Computed values

Compound; Space group; System; Method; Remark; Result; experimental value
(001)-oriented tetragonal In8Sn surface; #139; 7.5 Å slab; r2SCAN; -; calculated band gap 0.00 eV; -
orthorhombic IrMoO5; #38; substitutional Al impurity at the Ir site (Al_Ir), substituted fraction x = 1/4; PBEsol; -; "lattice constant a 3.734 Å; lattice constant b 3.844 Å; lattice constant c 12.29 Å; mean distance from the doped site to its 6 nearest neighbours 1.909 Å; change in volume per atom -1.935 %"; -
(010)-oriented orthorhombic Sc3As2S surface; #71; 8.0 Å slab; r2SCAN; -; density of states within about 0.2 eV of the Fermi level 0.298 states/eV per atom; -
(11-20)-oriented rhombohedral In3Te surface; #166; 4.1 Å slab; LDA; -; work function 4.32 eV; -
orthorhombic Nb2WMoSi8; #35; neutral vacant Nb site (Va_Nb) (site 1 of 2), 36 atoms per supercell, pure elements as reference; BEEF-vdW; doubtful: it includes the strain energy of another functional's geometry; formation energy 4.23 eV; -
rhombohedral Ti2NbTa2C5; #166; substitutional W impurity at the Ti site (W_Ti), substituted fraction x = 1/8; r2SCAN; -; density of states within about 0.4 eV of the Fermi level 0.300 states/eV per atom; -
cubic Ti2Co; #227; substitutional Zr impurity at the Ti site (Zr_Ti) (6-fold site), substituted fraction x = 1/16; PBEsol; -; substitution energy 0.46 eV; -
CoNi7; Fm-3m; -; MS0; -; calculated band gap 0.00 eV; -
hexagonal Ti5Si3; -; substitutional Ru impurity at the Ti site (Ru_Ti) (15-fold site), substituted fraction x = 1/20; optB86b-vdW; doubtful: it includes the strain energy of another functional's geometry; substitution energy 0.67 eV; -
monoclinic In8Te2Se3S3; #8; -; HISS; -; "calculated smallest direct gap 1.471 eV; hole mass (harmonic mean over directions) 0.322 m_e"; -
MgCu2SiS4; I-42m; (100) surface, 8.1 Å film; r2SCAN; -; surface energy 1.10 J/m2; -
(010)-oriented orthorhombic Y2Se2Te surface; #71; 8.4 Å slab; PET-OMat-S (machine-learned potential); -; surface energy 0.31 J/m2; -
Cr3Ge; Pm-3n; -; OFR2; doubtful: it includes the strain energy of another functional's geometry; formation energy -0.08 eV/atom; -
TiIr2RhAl4; R-3m; -; BEEF-vdW; not the ground state; net magnetic moment 0.21 μB/atom; -
Ca2BiAsO6; Cmc21; Sb substituting for Bi, 1 in 4; PBEsol; -; substitution energy -0.15 eV; -
tetragonal Cs2In3; #139; -; LDA+SOC; -; volume 36.8 Å³/atom; Cs2In3 (I-4m2): volume 39.42 Å³/atom (diffraction)
tetragonal Rb3Mn2Br7; #139; neutral vacant Br site (Va_Br) (site 1 of 3), supercell of 24 atoms; r2SCAN; "not the ground state; doubtful: the moment doesn't fit the electron count, so bands are partly filled on this k-mesh"; "calculated widest gap near the Fermi level 1.808 eV; calculated gap between filled and empty levels 0.000 eV"; -
monoclinic Ti2ZrMoSe8; #12; freestanding sheet, 1 layer thick; HSE06; -; net magnetic moment 0.18 μB/atom; -
Ag2Cu2TeO6; -; (010) surface slab, ca. 9 Å thick, in the ordered crystal's own setting, outermost Cu sites occupied by Cr; PBEsol+DMFT; -; "largest lasting moment of a d shell in the paramagnet 2.834 μB; largest instantaneous moment of a d shell 3.001 μB"; -
tetragonal CaPt4Ge2; #136; -; r2SCAN; -; density of states within about 0.4 eV of the Fermi level 0.395 states/eV per atom; -
Mg5ZnGa4; P4/mmm; neutral Zn vacancy, 40-atom cell; r2SCAN; -; density of states within about 0.4 eV of the Fermi level 0.334 states/eV per atom; -
monoclinic Si7C2Ge5; #5; neutral vacant C site (Va_C), supercell of 56 atoms; vdW-DF2; -; calculated gap between filled and empty levels 0.188 eV; -
HfS2Br2; -; substitutional Te impurity at the S site (Te_S) (site 2 of 2) in a sheet, substituted fraction x = 1/12; LAK; -; ionization energy 6.15 eV; -
(001)-oriented orthorhombic BaIrIn2 surface; #63; 16.1 Å slab; r2SCAN+SOC; -; density of states within about 0.2 eV of the Fermi level 0.499 states/eV per atom; -